First-principles data

At the r2SCAN level, CaAgGa2Ge (I4mm) shows a formation energy of -0.37 eV/atom. According to PBEsol, Sr2PtPd (Fm-3m) (remark: doubtful) has a mean Fermi velocity of 4.416 10⁵ m/s. At the SCAN level, Sc2S (P-3m1) (+2.4% uniaxial strain along [1-100]) shows a density of states within about 0.2 eV of the Fermi level of 1.009 states/eV per atom and a mean Fermi velocity of 2.423 10⁵ m/s. According to SCAN, SrAg3Ga2 (P6/mmm) has a volume of 20.5 Å³/atom. At the optPBE-vdW level, YPdGa6 (P4/mmm) shows a formation energy of -0.39 eV/atom. At the optB88-vdW level, Na2BeS2 (Ibam) (remark: doubtful: it includes the strain energy of another functional's geometry) shows a formation energy of -1.30 eV/atom. At the r2SCAN level, FeZnSn2O6 (R3) shows a largest spin moment on one atom of 3.616 μB. According to r2SCAN, Cd4Al2AsPN8 (Pm) (remark: doubtful) has a static dielectric constant of 10.7. At the LAK level, molybdenum mononitride (MoN) (P6_3/mmc) (ε_biax = -1.2% in the (10-10) plane) shows a density of states within about 0.2 eV of the Fermi level of 0.347 states/eV per atom. At the SevenNet-l3i5 (machine-learned potential) level, Mg3In2O6 (R3m) shows a shear modulus (Hill average) of 45.76 GPa, a Young's modulus (Hill average) of 121.2 GPa, an elastic constant C11 of 194.8 GPa, an elastic constant C12 of 117.9 GPa, an elastic constant C13 of 66.91 GPa and an elastic constant C33 of 163.5 GPa. According to r2SCAN, BaSrCaB2O6 (Cm) (remark: doubtful) has a hole mass (harmonic mean over directions) of 1.790 m_e. At the PET-OMat-S+D3(BJ) (machine-learned potential) level, oxygen difluoride (OF2) (I4_1/amd) (under an applied pressure of 2 GPa) shows a volume of 14.0 Å³/atom. According to PET-OMat-S (machine-learned potential), In6NPSb4 (Pmm2) has a volume of 30.5 Å³/atom. According to TASK, Hf2P2Se (P-3m1) has a hole mass (harmonic mean over directions) of 0.228 m_e. According to optB88-vdW+U, YTiNO2 (I2_12_12_1) has a volume of 11.9 Å³/atom. According to HSE06+D3(BJ), Zn2Cl3Br (Pmm2) has a calculated band gap of 4.40 eV. According to MACE-MPA-0 (machine-learned potential), Ti3ZnN (Pm-3m) has a volume of 13.8 Å³/atom. According to PBEsol, Ga4SiO8 (C2/m) has a formation energy of -2.10 eV/atom. At the PBEsol+D3(BJ) level, GaGeBi (R-3m) shows a density of states within about 0.2 eV of the Fermi level of 0.188 states/eV per atom. In the lab, AuMg (Pm-3m) shows a volume of 17.48 Å³/atom (diffraction). According to PBEsol, B2 AuMg (Pm-3m) has a volume of 17.3 Å³/atom. According to HSE06, La2AsO2 (I4/mmm) (lattice parameters set to Y2AsO2 values) has a lowest optical phonon at the zone centre (negative if imaginary) of 130.5 cm⁻¹. At the PBEsol level, Sn2SSe (I4_1/amd) (lattice parameters set to Pb2SSe values) (remark: without LO-TO splitting) shows a highest zone-center phonon frequency of 146 cm-1. According to r2SCAN, LaScCu2 (P4/mmm) has a density of states within about 0.2 eV of the Fermi level of 0.744 states/eV per atom, a mean Fermi velocity of 4.444 10⁵ m/s, a Drude plasma energy (mean over directions) of 4.901 eV, a Drude plasma energy (in the basal plane) of 5.188 eV, a Drude plasma energy (along c) of 4.269 eV and a resistivity times mean free path, ρλ (mean over directions) of 10.69 10⁻¹⁶ Ω m². At the PBEsol level, RbC2N2Br (C2/m) (ε_biax = -0.75% in the (001) plane) shows a longest distance from Br to its first shell of neighbours of 2.097 Å.